orthorhombic SrHfO₃ [Pnma] by revTPSS => lattice constant a 5.808 Å, lattice constant b 8.179 Å, lattice constant c 5.780 Å [lab value: a = 4.069 Å (perovskite, pseudocubic one-formula cell, on the paper's own axes)]
AuSe [C2/m] by DFT (PBEsol) => lattice constant a 7.886 Å, lattice constant b 3.728 Å, lattice constant c 6.427 Å, cell angle β 109.23 degrees [lab value: a = 8.355, b = 3.663, c = 6.262 Å (X-ray diffraction, on the paper's own axes)]